## orthorhombic Bi2TeO6 (space group Cmce)
revM11 results
calculated band gap: 7.71 eV

## 1T-PdSe2
optPBE-vdW results
ΘD (elastic): 200.1 K

## monoclinic Hg5Al2 (space group C2/c)
DFT-r2SCAN results
average volume per atom: 23.2 Å^3/atom

## trigonal MgHg5SeTe5 (space group P3m1), -2.25% uniaxial strain along [1-100]
DFT-r2SCAN results
calculated band gap: 0.00 eV

## hexagonal HfVSi (space group P-62m)
DFT-r2SCAN results
magnetic moment per atom: 0.40 Bohr magnetons per atom

## ErOCl (space group P4/nmm)
PBEsol+SOC results
maximum atom-resolved spin moment: 2.710 μB
maximum absolute m_orb over all atomic sites: 4.093 μB

## orthorhombic CoNi4Cu3 (space group Cmmm), on the lattice of CoNi4Ag3
HISS results
magnetic moment per atom: 0.77 Bohr magnetons per atom

## Kr (space group Im-3m), at 2 GPa
HSE06+D3 results
calculated minimum direct band gap: 8.825 eV
expt.: Kr (Fm-3m) at ambient pressure: optical gap 10.17 eV (n=1 exciton in vacuum-ultraviolet absorption)

## tetragonal Ti6CoAg (space group I4/mmm)
DFT-r2SCAN results
D(E) averaged from about 0.2 eV below to about 0.2 eV above EF: 1.025 states/eV per atom

## C6H6AlIO2 (space group P-1)
HSE03 results
remark: doubtful
directional harmonic mean hole mass ⟨1/mh*⟩⁻¹: 3.874 m0

## C6Cl2N2S4 (space group P21/c)
r2SCAN+D3(BJ) results
calculated band gap: 0.88 eV

## orthorhombic Mg2LaPt (space group Cmcm)
DFT-PBEsol results
average volume per atom: 22.8 Å^3/atom

## cubic Sc2AsSb (space group Fd-3m)
DFT-PBEsol results
formation enthalpy: -1.18 eV per atom

## tetragonal V5MoSi2 (space group P-4m2)
PET-OMat-S (machine-learned potential) results
formation enthalpy: -0.47 eV per atom

## tetragonal Mo3V2 (space group P4/mmm)
SevenNet-l3i5 (machine-learned potential) results
c44: 37.23 GPa
Poisson's ratio from the Hill-averaged bulk and shear moduli: 0.416
vL (polycrystal): 5.978 km s⁻¹
transverse sound velocity vt of the polycrystalline aggregate: 2.262 km s⁻¹
ΘD (elastic): 310.7 K

## Zr12ScAl5N6 (space group P-62m)
DFT-PBEsol results
D(E) averaged from about 0.4 eV below to about 0.4 eV above EF: 0.521 states/eV per atom

## HfZrTi2Se8, isolated sheet
DFT (LDA) results
electron work function: 5.57 eV

## orthorhombic Mo3Pt3Co2 (space group Pmm2), on the lattice of Mo3Ru3Co2
optPBE-vdW results
D(E) averaged from about 0.2 eV below to about 0.2 eV above EF: 0.969 states/eV per atom
spin polarization ratio near the Fermi energy: -9.64 %
maximum atom-resolved spin moment: 1.220 μB

## C5H5Cl3Ti (space group P21/m), at 1.5 GPa
r2SCAN+D3(BJ) results
average volume per atom: 12.7 Å^3/atom
expt.: C5H5Cl3Ti (P21/m) at ambient pressure: volume 14.71 Å³/atom (296 K, diffraction)

## orthorhombic FeIr2Co (space group Pmmn), +1% biaxial strain in the (001) plane
DFT-PBEsol results
lattice parameter along the a axis: 4.199 Å
b-axis lattice constant: 5.364 Å
unit-cell edge length c: 4.399 Å
calculated density: 16.73 g/cc
average nearest-neighbour interatomic distance: 2.533 Å
smallest first-neighbour distance of iron: 2.533 Å

## orthorhombic Eu2MgZnAl6 (space group C222), -1.5% biaxial strain in the (100) plane
PET-OMat-S (machine-learned potential) results
E_strain: 3.829 meV atom⁻¹
mean in-plane normal stress in the tension-positive convention: -1.913 GPa

## trigonal Cd6STe5 (space group P3m1)
DFT-HSE06 results
formation enthalpy: -0.59 eV per atom

## trigonal SrTiP2O8 (space group P-3m1)
WC results
calculated band gap: 2.39 eV
expt.: SrTiP2O8 (phase not stated): optical gap 3.6 eV (UV absorption edge, UV-Vis absorption)

## La2Pd2In (space group P4/mbm)
MACE-MPA-0 (machine-learned potential) results
formation enthalpy: -0.85 eV per atom

## monoclinic La4NiPdSn8 (space group Cm)
MACE-MPA-0 (machine-learned potential) results
Hill shear modulus: 34.37 GPa
Young's modulus (Voigt–Reuss–Hill average): 87.75 GPa
Poisson's ratio from the Hill-averaged bulk and shear moduli: 0.277
vL (polycrystal): 3.890 km s⁻¹
transverse sound velocity vt of the polycrystalline aggregate: 2.162 km s⁻¹
ΘD (elastic): 239.1 K

## monoclinic Ta4ReTe10 (space group Cm), -2% biaxial strain in the (001) plane
rVV10 results
average volume per atom: 27.2 Å^3/atom

## tetragonal KV2S2O (space group P4/mmm), +0.8% biaxial strain in the (001) plane
DFT-HSE06 results
magnetic moment per atom: 0.00 Bohr magnetons per atom

## trigonal SbB3N2P2 (space group P3m1)
RPA@r2SCAN results
formation enthalpy: -0.02 eV per atom

## Hf2RuAl3 (space group P63/mmc), +1.2% uniaxial strain along [11-20]
DFT (LDA) results
D(E) averaged from about 0.4 eV below to about 0.4 eV above EF: 0.784 states/eV per atom

## Na2AuCuSe2 (space group C2/m)
DFT (LDA) results
remark: doubtful: the gap is so narrow that the bands may be inverted
directional harmonic mean hole mass ⟨1/mh*⟩⁻¹: 0.665 m0

## orthorhombic Mg8SeTe7 (space group Pmm2)
DFT-HSE06 results
calculated band gap: 3.00 eV

## monoclinic FeMnSe3 (space group P21/m)
DFT-r2SCAN results
calculated band gap: 0.00 eV